DFT results

Task: estimate the DFT (PBEsol) result for a (110) slab of TiNb$_{2}$C$_{2}$ in C2/c (13.3 Å thick film).
Answer: specific surface energy 3.42 J m-2

Task: estimate the hybrid DFT (HSE06) result for a cadmium atom occupying an aluminum lattice site in In$_{2}$Al in C2/c (1 of 8 replaced).
Answer: substitution energy -0.05 eV

Q: What does DFT (PBEsol) give for BaCuMnSe$_{3}$ in Cmcm?
A: The density of electronic states g(E) within roughly 0.4 eV on either side of the Fermi level is 0.391 states/eV per atom, the spin polarization near the Fermi level is 75.61 % and the highest spin magnetic moment among all atomic sites is 3.836 μB.

Task: estimate the hybrid DFT (HSE06) result for a (001) slab of Co$_{2}$Ag$_{2}$Cu in C2/m (16.6 Å thick film).
Answer: magnetization M 0.80 μB/atom

Task: estimate the DFT (r2SCAN) result for Mg$_{5}$In$_{2}$Sn$_{2}$ in C2/m.
Answer: minimum distance between any two atoms 3.032 Å

Q: What does r2SCAN+SOC give for a (001) slab of HfPo in Fm$\bar{3}$m (11.9 Å thick film)?
A: The density of electronic states g(E) within roughly 0.2 eV on either side of the Fermi level is 0.823 states/eV per atom.

Task: estimate the DFT (r2SCAN) result for Hf$_{2}$TiAl$_{3}$ in P6$_{3}$/mmc.
Answer: density of electronic states g(E) within roughly 0.4 eV on either side of the Fermi level 0.829 states/eV per atom

Task: estimate the AM05 result for Sr3Ag2Ga7 in C2/m.
Answer: density of electronic states g(E) within roughly 0.4 eV on either side of the Fermi level 0.379 states/eV per atom

Task: estimate the DFT (r2SCAN) result for Hf$_{2}$ZrSnO$_{8}$ in P$\bar{4}$2m (remark: doubtful: two programs disagree under PBEsol).
Answer: formation energy per atom -3.33 eV/atom

Task: estimate the DFT-LDA result for a neutral missing silicon atom in willemite-II Si$_{3}$N$_{4}$ (28-site supercell).
Answer: M$_{tot}$ per cell 4 μB and highest spin magnetic moment among all atomic sites 0.517 μB

Task: estimate the PET-MAD-S 1.6 (machine-learned potential) result for a (001) slab of Pd$_{6}$AuIn$_{5}$ in Immm (6.8 Å thick film).
Answer: specific surface energy 0.98 J m-2

Task: estimate the HSE06+D3 result for tetradymite-type Sb$_{2}$SeTe$_{2}$.
Answer: lattice parameter a 4.173 Å and c-axis lattice parameter 30.30 Å
Experiment gives it a = 4.178, c = 29.896 Å (rhombohedral tetradymite, 300 K, hexagonal setting, powder XRD).

Q: What does DFT (PBEsol) give for the (100) surface of BaIr2Sn2 in P4/nmm (4.5 Å film)?
A: The density of electronic states g(E) within roughly 0.2 eV on either side of the Fermi level is 0.557 states/eV per atom.

Task: estimate the hybrid DFT (HSE06) result for a (100) slab of Ca$_{2}$Hf$_{3}$O$_{8}$ in C2/m (10.5 Å thick film) (remark: doubtful: it includes the strain energy of another functional's geometry).
Answer: specific surface energy 0.77 J m-2

Task: estimate the hybrid DFT (HSE06) result for a rhenium atom occupying a germanium lattice site in thortveitite-type Sc$_{2}$Ge$_{2}$O$_{7}$ (1 of 6 replaced).
Answer: lattice parameter a 6.501 Å, lattice parameter b 8.793 Å, c-axis lattice parameter 4.954 Å, average distance from the dopant site to its 4 nearest neighbors 1.893 Å and ΔV/V (per-atom volumes) 1.187 %

Q: What does optB86b-vdW give for a bismuth atom occupying an iridium lattice site in TaIrSi in Pnma (1 of 8 replaced)?
A: The density of electronic states g(E) within roughly 0.4 eV on either side of the Fermi level is 0.445 states/eV per atom.

Task: estimate the hybrid DFT (HSE06) result for a (110) slab of V$_{5}$W$_{4}$Ru in P4/mmm (8.6 Å thick film).
Answer: density of electronic states g(E) within roughly 0.2 eV on either side of the Fermi level 0.631 states/eV per atom

Task: estimate the PET-MAD-S 1.6 (machine-learned potential) result for Hf$_{4}$ZrTiN$_{2}$ in C2/m.
Answer: volume 16.8 Å³ per atom

Task: estimate the DFT (r2SCAN) result for a (010) slab of Y$_{3}$Pt$_{2}$Ni in P2$_{1}$/m (8.7 Å thick film).
Answer: specific surface energy 1.42 J m-2

Q: What does DFT (r2SCAN) give for a (100) slab of Y$_{3}$AsS$_{2}$ in Immm (5.9 Å thick film)?
A: The density of electronic states g(E) within roughly 0.2 eV on either side of the Fermi level is 0.339 states/eV per atom.

Q: What does PET-OMat-S (machine-learned potential) give for a neutral missing aluminum atom (site 3 of 5) in Ga$_{3}$Al$_{5}$As$_{8}$ in Pm (pure-element reservoirs, 32-atom supercell)?
A: The formation enthalpy is 3.70 eV.

Task: estimate the mBEEF result for Cu2ZnSnSe4 in C2.
Answer: volume 23.4 Å³ per atom
Measurements on Cu2ZnSnSe4 (I-42m) find a volume of 22.93 Å³/atom (diffraction).

Q: What does DFT (r2SCAN) give for Co$_{2}$Pt$_{2}$Ni$_{3}$ in R$\bar{3}$m?
A: The lattice parameter a is 2.618 Å and the c-axis lattice parameter is 43.66 Å.

Q: What does DFT-LDA give for the (110) surface of V3C in Cmcm (8.4 Å film)?
A: The work function Φ is 4.04 eV.

Q: What does DFT-LDA give for a sheet of ZrSeTe in P6$_{3}$mc (3-layer slab) (remark: doubtful)?
A: The work function Φ is 5.21 eV.

Q: What does hybrid DFT (HSE06) give for Mn$_{2}$In$_{3}$ in P4/m (remark: not the ground state)?
A: The volume is 21.4 Å³ per atom.

Q: What does DFT (r2SCAN) give for Hg4SeSTe2 in C2?
A: The mass per unit volume is 7.693 g/cm^3, the mean nearest-neighbour (NN) spacing is 2.667 Å, the average distance d$_{avg}$ from Se to the 4 nearest atoms is 2.695 Å and the average distance d$_{avg}$ from S to the 4 nearest atoms is 2.595 Å.

Q: What does hybrid DFT (HSE06) give for a (001) slab of Rh$_{8}$Co in I4/mmm (7.5 Å thick film) (remark: not the ground state)?
A: The density of electronic states g(E) within roughly 0.2 eV on either side of the Fermi level is 0.529 states/eV per atom, the spin polarization near the Fermi level is -52.32 % and the highest spin magnetic moment among all atomic sites is 2.393 μB.

Q: What does BLYP give for Cu$_{3}$Ag$_{6}$Pd$_{3}$Sn$_{4}$ in Cm (remark: doubtful: it includes the strain energy of another functional's geometry)?
A: The formation energy per atom is 0.10 eV/atom.

Q: What does hybrid DFT (HSE06) give for a zinc atom occupying an aluminum lattice site (next to 6 Al, 2 Co, 2 Ir and 4 Ni) in IrCoNi$_{4}$Al$_{6}$ in Fmm2 (1 of 12 replaced)?
A: The density of electronic states g(E) within roughly 0.4 eV on either side of the Fermi level is 0.294 states/eV per atom.

Task: estimate the r2SCAN+SOC result for a (10$\bar{1}$0) slab of Y$_{3}$PdAl$_{5}$ in P$\bar{6}$2m (12.1 Å thick film).
Answer: density of electronic states g(E) within roughly 0.2 eV on either side of the Fermi level 0.632 states/eV per atom

Q: What does DFT (PBEsol) give for Ta$_{4}$NbV$_{2}$ in P2$_{1}$/m?
A: The mass per unit volume is 13.36 g/cm^3, the mean nearest-neighbour (NN) spacing is 2.701 Å, the lattice parameter a is 6.951 Å, the lattice parameter b is 4.522 Å, the c-axis lattice parameter is 7.844 Å and the conventional unit cell angle β is 112.1 degrees.